| compound | symmetry | system | experiment | theory | result |
|---|---|---|---|---|---|
| CS2 | Cmce | - | a = 6.344, b = 5.524, c = 8.997 Å (single crystal, 143 K, single-crystal X-ray diffraction, on the paper's own axes), density = 1.554 g/cm³ | HSE06+D3 | lattice parameter along the a axis 6.630 Å; b lattice parameter 5.523 Å; unit cell dimension c 9.699 Å; mass per unit volume 1.424 g cm⁻³; average distance from each atom to its closest neighbor 1.543 Å; d_min(C–first shell) 1.543 Å |
| Cd3Be2STe4 | Cm | +3% shear strain between [010] and [100] | - | HSE06 | electron effective mass m* 0.17 m0 |